Calculated properties

Formula, Space group, System, Functional, Remark, Result, observed
ordered Ge₁.₅Si₁.₅N₄, C2, -, LDA, without LO-TO splitting, highest zone-center phonon 926 cm-1, -
MoNbN₂, P-6m2, at a pressure of 10 GPa, PBEsol, without LO-TO splitting, highest zone-center phonon 613 cm-1, -
InCuPdCo, F-43m, -, PET-OMat-S (machine-learned potential), -, volume 14.6 Å³/atom, -
ordered In₀.₂₅Ga₀.₂₅Al₀.₅N, P3m1, -, revPBE, -, hole mass (harmonic mean over directions) 0.625 m_e, -
Nb₂TaZrN₄, R-3m, -, PBE, -, density of states within about 0.2 eV of the Fermi level 0.393 states/eV per atom, -
Pt₃CoGeSi₃, Pm, biaxially strained by +1% in the (010) plane, r2SCAN+rVV10, -, volume 14.5 Å³/atom, -
NbHfPb₂O₆, P4/mmm, biaxially strained by -1.5% in the (001) plane, PBEsol, doubtful, energy relative to the unstrained cell 7.963 meV/atom, -
IrCoGeSi, Pmn2₁, -, MACE-MPA-0 (machine-learned potential), -, shear modulus (Hill average) 78.50 GPa; Young's modulus (Hill average) 204.6 GPa; Poisson's ratio (Hill average) 0.303; longitudinal speed of sound in a polycrystal 5.160 km/s; transverse speed of sound in a polycrystal 2.743 km/s; elastic Debye temperature 378.6 K, -
ReNa₂Cl₆, Fm-3m, -, WC, doubtful: it includes the strain energy of another functional's geometry, formation energy -1.14 eV/atom, -
fluorite-type PtSn2, Fm-3m, -, PBEsol, -, density of states within about 0.2 eV of the Fermi level 0.346 states/eV per atom; mean Fermi velocity 8.875 10⁵ m/s; shear modulus (Hill average) 26.51 GPa; Young's modulus (Hill average) 73.49 GPa; elastic constant C11 150.8 GPa; elastic constant C12 86.06 GPa, -
GaB₅As₆, Pmm2, uniaxial strain ε = -2% along [001], GFN1-xTB (tight binding), -, "energy relative to the unstrained cell 3.338 meV/atom; uniaxial stress, positive in tension -3.619 GPa", -
HfSiO₄, C2, -, PBEsol+U, -, electron effective mass 0.65 m_e, -
ordered In₀.₇₅Al₀.₂₅Sb₀.₇₅As₀.₂₅, Pm, uniaxial strain ε = +3.6% along [010], PBE+D3(BJ), -, volume 32.1 Å³/atom, -
ordered Hf₀.₅Ti₀.₅Se₂, P-3m1, uniaxial strain ε = +2% along [11-20], r2SCAN+D3(BJ), doubtful: the gap is so narrow that the bands may be crossed or inverted, computed smallest direct gap 0.266 eV, -
ScSi2NbTe8, Cm, "-2.25% uniaxial strain along [010], other dimensions held", PBEsol, -, mean distance to the nearest neighbour 2.672 Å; shortest distance from Si to its first shell of neighbours 2.589 Å; longest distance from Si to its first shell of neighbours 2.724 Å, -
LaZn2, P6/mmm, at 2 GPa, PBEsol, -, volume 20.8 Å³/atom, LaZn2 (Imma) at ambient pressure: volume = 23.00 Å³/atom (diffraction)
NiMg₂Rb₃F₉, P6₃/mmc, -, PBE+U, -, largest spin moment on one atom 1.850 μB, -
PbTi₂Ba₃O₉, Amm2, -, SevenNet-l3i5 (machine-learned potential), -, lowest optical phonon at the zone centre (negative if imaginary) -304.5 cm⁻¹, -
VY₂P₂O₂, P-6m2, at a pressure of 2.5 GPa, PBE, -, volume 17.2 Å³/atom, -
CaCu5-type LaCo5, P6/mmm, -, PBEsol, -, spin polarisation near the Fermi level -80.05 %; largest spin moment on one atom 1.526 μB, "ordered moment = 1.6 μB (for Co, 293 K, time-of-flight neutron powder diffraction)"
CuPt, P4/mmm, -, LDA, -, computed band gap 0.00 eV, -
orthorhombic perovskite TiBaO₃, -, "+2.4% biaxial strain in (001), no Poisson relaxation", PBEsol, -, "energy relative to the unstrained cell 15.20 meV/atom; mean in-plane stress, positive in tension 7.728 GPa", -
TlGeI₃, R3m, uniaxial strain ε = +0.8% along [0001], GW (G0W0@PBE), -, computed smallest direct gap 1.508 eV, -
A7 Sb, -, -, vdW-DF2, doubtful: it relaxed to a cell whose proportions differ from the given one's by over 8%, density of states within about 0.4 eV of the Fermi level 0.164 states/eV per atom, -
ordered ZnS₀.₅Se₀.₅, P3m1, -, Stillinger-Weber (force field), -, volume 21.3 Å³/atom, -
Ge2Sn, P3m1, -, LDA, -, density of states within about 0.2 eV of the Fermi level 0.041 states/eV per atom, -
ordered InSe₀.₅S₀.₅, R3m, -, SevenNet-l3i5+D3(BJ) (machine-learned potential), without LO-TO splitting, highest zone-center phonon 263 cm-1, -
VInP₂I₂, P-6m2, "+1% biaxial strain in (0001), no Poisson relaxation", PBE+D3(BJ), -, "density of states within about 0.2 eV of the Fermi level 0.469 states/eV per atom; energy relative to the unstrained cell 1.906 meV/atom; mean in-plane stress, positive in tension 1.258 GPa", -
α-cristobalite SiO2, P41212, at 1.5 GPa, PBE+D3(BJ)-ATM, -, lowest optical phonon at the zone centre (negative if imaginary) 72.45 cm⁻¹, -
ZnHgCdTe₃, P3m1, -, r2SCAN, doubtful, computed band gap 0.49 eV, -
SnCdGe₂O₄, Cm, -, PBE, -, computed band gap 1.01 eV, -
ordered MgIn₀.₅Ga₁.₅O₄, R-3m, -, mBJ, doubtful, hole mass (harmonic mean over directions) 1.862 m_e, -